At the GFN1-xTB (tight binding) level, SnSi2 [P6/mmm, hexagonal] (remark: doubtful: it relaxed to a cell whose proportions differ from the given one's by over 8%) shows a volume per atom of 17 Å3/atom. According to PBEsol, Zn2Sc3La3C2 [P-4m2, tetragonal] has a ρ of 5.457 g cm⁻³, an average nearest-neighbor distance of 2.507 angstrom, a unit-cell parameter a of 4.696 angstrom, a lattice parameter c of 9.747 angstrom and a Zn-site bond length averaged over the 12 nearest neighbours of 3.366 angstrom. At the LDA level, WNbSe3Te [P3m1, trigonal] (+2% uniaxial strain along [1-100], other dimensions held) shows a theoretical energy gap of 0.0 eV. At the SevenNet-l3i5 (machine-learned potential) level, SnPd2Ag [R3m, rhombohedral] (remark: without LO-TO splitting) shows a highest-frequency Γ mode without LO–TO splitting of 165 cm^-1. At the HSE06@PBE level, TaAlSn2O6 [P4/mmm, tetragonal] shows a theoretical lowest direct bandgap of 2.221 eV. At the MACE-MPA-0 (machine-learned potential) level, Zn5CuO6 [P3m1, trigonal] shows an enthalpy of formation of -1.4 eV/atom. At the PET-OMAD-S (machine-learned potential) level, Mo3TaTi2 [Cmmm, orthorhombic] (+2% biaxial strain in the (001) plane) shows an elastic strain energy of 7.413 meV/atom and a direction-averaged in-plane stress σ_ip (positive for tension) of 3.841 GPa. At the rSCAN level, ordered In0.25Al0.75P [P3m1, trigonal] (+3% biaxial strain in the (11-20) plane) shows an electron effective mass m* of 0.41 m₀. At the PBE level, Sc6InN7 [R-3m] (+2.25% uniaxial strain along [11-20]) shows a lattice parameter c of 54.73 angstrom, a ρ of 4.807 g cm⁻³, an average nearest-neighbor distance of 2.251 angstrom, a smallest first-neighbour distance of scandium of 2.234 angstrom, a longest Sc bond length in the first coordination shell of 2.299 angstrom and a mean lateral strain ε_lat of -0.428 %. According to rigid-ion Morse (force field), Sn3CaBa2O9 [P4/mmm, tetragonal] (remark: without LO-TO splitting) has a highest-frequency Γ mode without LO–TO splitting of 798 cm^-1. At the PBEsol level, Ta5HfC6 [P-3m1, trigonal] shows a theoretical energy gap of 0.0 eV. At the PBEsol level, GePbO2 [P4mm, tetragonal] (at 3 GPa) shows a volume per atom of 15 Å3/atom. At the PET-OMat-S+D3(BJ) (machine-learned potential) level, Al3Ta3N8 [Pm] shows an enthalpy of formation of -1.1 eV/atom. According to r2SCAN, WVO4 [I-4m2, tetragonal] has an enthalpy of formation of -2.3 eV/atom. At the PBEsol level, ordered Sr0.5Ca0.5Mg2 [P63mc, hexagonal] shows a unit-cell parameter a of 6.310 angstrom, a lattice parameter c of 10.10 angstrom, a ρ of 2.146 g cm⁻³ and an average nearest-neighbor distance of 3.286 angstrom. At the GFN1-xTB (tight binding) level, 21R-SiC [R3m] (+4.5% uniaxial strain along [1-100], other dimensions held) shows an orientationally averaged effective hole mass (harmonic average) of 0.848 m₀. Measurements on unstrained SiC (6H, P63mc) find a hole mass of 1 m_e. At the PBE level, Fe4SnGe7 [Amm2] (+2% biaxial strain in the (100) plane) shows a net magnetic moment μ of 0.4 Bohr magnetons per atom. At the PET-OMAD-S (machine-learned potential) level, Ag6InAu [P4/mmm] shows a lowest zone-center optical phonon frequency (negative if imaginary) of 69.51 cm^-1. At the LDA level, Pd3AlPb2I2 [Imm2] shows a volume per atom of 25 Å3/atom. At the HSE06@PBE level, ReAg2Cl6 [R-3] (-0.8% biaxial strain in the (0001) plane) shows a largest single-site spin moment (m_max) of 2.136 μB. According to PBE, SiGe [P63/mmc] has a mean Fermi velocity ⟨v_F⟩ of 11.78 10⁵ m/s and a total energy with respect to the Pmna structure of 325.1 meV/atom. At the r2SCAN level, In6As5Sb [Pm, monoclinic] (+1.5% shear strain between [010] and [100]) (remark: doubtful: the k-mesh, or the interpolation on it, may be too coarse) shows an average nearest-neighbor distance of 2.656 angstrom, a smallest first-neighbour distance of indium of 2.627 angstrom and a longest In bond length in the first coordination shell of 2.806 angstrom. At the PET-OMAD-S (machine-learned potential) level, InScYN3 [I4mm, tetragonal] (+2% biaxial strain in the (100) plane) shows an elastic strain energy of 10.66 meV/atom and a direction-averaged in-plane stress σ_ip (positive for tension) of 6.646 GPa. At the PBEsol level, Al2NiRu [P4/mmm, tetragonal] (+1.5% biaxial strain in the (001) plane) shows a density of states within about 0.2 eV of the Fermi energy of 0.344 states/eV per atom, a mean Fermi velocity ⟨v_F⟩ of 5.354 10⁵ m/s, an elastic strain energy of 5.794 meV/atom and a direction-averaged in-plane stress σ_ip (positive for tension) of 4.897 GPa. At the PBE+rVV10L+U level, cubic TiSrO3 [Pm-3m, cubic] shows a theoretical lowest direct bandgap of 2.764 eV. In the lab, it shows a smallest direct gap of 3.74 eV (photoelectrolysis quantum efficiency). According to PET-OMat-S (machine-learned potential), Ag2O [P-3m1] (on the lattice of Ag2F) has a c44 of 13.99 GPa, a Poisson's ratio (Voigt–Reuss–Hill average) of 0.319, a longitudinal sound speed in the polycrystalline material of 3.134 km/s, a v_t (polycrystal) of 1.615 km/s and an elastic Debye temperature θ_D of 216.1 K. Measurements on unstrained Ag2O (Pn-3m) find a Debye temperature of 90 K. According to LDA, Mg2PbI6 [R3m, rhombohedral] has a theoretical energy gap of 2.3 eV. At the r2SCAN level, FeNbO2F2 [Imma] shows a largest single-site spin moment (m_max) of 3.620 μB. At the PBE+U level, Rb4Fe2O5 [C2/c] shows a largest single-site spin moment (m_max) of 4.110 μB. At the PBE level, AlGa2ScO6 [R3, rhombohedral] shows an arithmetic mean of the Voigt and Reuss shear moduli of 87.51 GPa, an E_VRH of 227.8 GPa, a c11 of 346.4 GPa, a c12 of 158.9 GPa and a c13 of 107.1 GPa. According to PBEsol, cubic perovskite ScLaO3 [Pm-3m, cubic] has a theoretical lowest direct bandgap of 2.731 eV. Experimentally, ScLaO3 (Pnma) has a band gap of 6.0 eV (onset of optical conductivity). At the PBEsol level, ordered Sc0.5In0.5N [Pmn21, orthorhombic] (+0.8% uniaxial strain along [001]) (remark: without LO-TO splitting) shows a highest-frequency Γ mode without LO–TO splitting of 618 cm^-1.